{"formula": "Li₃Mg₂IrO₆", "sg": "C2/m", "xc": "DFT (r2SCAN)", "maximum on-site magnetic moment [Bohr magnetons]": 0.85, "saturation magnetic polarisation Js [T]": 0.00, "energetic preference for ferromagnetism over the lowest-lying alternative ordering [meV per magnetic atom]": -7}
{"formula": "Ra(N₃)₂ (radium azide)", "sg": "C2/c", "case": "compare: mixture", "xc": "RPBE", "V_RPBE [Å³/atom]": 21.26, "RPBE enthalpy of formation ΔHf at 0 K [eV atom⁻¹]": -0.003}
{"formula": "Hg₃Te₂Br₂", "sg": "C2", "xc": "hybrid DFT (HSE06)", "calculated minimum direct energy gap [eV]": 2.61, "measured": "Hg3Te2Br2 (I213): band gap = 2.5 eV"}
{"formula": "CsTiF4", "sg": "P4/mmm", "xc": "DFT-PBEsol", "remark": "the magnetic order is undecided", "total magnetic moment per atom [μ_B/atom]": 0.2}
{"formula": "olivine-type Mg₂GeSe₄", "xc": "HSEsol", "calculated band-gap energy [eV]": 2.4, "measured": "band gap = 2.02 eV (orthorhombic, single crystal)"}
{"formula": "Au2Sn2Bi", "sg": "P63/mmc", "xc": "DFT (r2SCAN)", "atomic volume [Å³/atom]": 25}
{"formula": "K2TiS3", "sg": "Cmcm", "xc": "hybrid DFT (HSE06)", "calculated band-gap energy [eV]": 2.1}
{"formula": "CsInBr3", "sg": "P-3m1", "xc": "r²SCAN+rVV10", "formation energy [eV atom⁻¹]": -1.4}
{"formula": "YMnAl", "sg": "Imma", "xc": "r²SCAN+rVV10", "formation energy [eV atom⁻¹]": -0.4}
{"formula": "Na₄SnO₄ (sodium orthostannate)", "sg": "I4̄", "xc": "r²SCAN+rVV10", "calculated band-gap energy [eV]": 2.4}
{"formula": "BeAlBO₄", "sg": "Pc", "xc": "hybrid DFT (HSE06)", "total magnetic moment per atom [μ_B/atom]": 0.0}
{"formula": "FeVO₄ (iron orthovanadate)", "sg": "I4₁md", "xc": "DFT (r2SCAN)", "maximum altermagnetic splitting ΔE_max [eV]": 0.81, "mean altermagnetic spin-splitting energy ⟨ΔE⟩ [eV]": 0.162, "altermagnetic (AM) stabilisation energy ΔE = min(E_non-AM) − min(EAM) [meV per magnetic atom]": 32.8}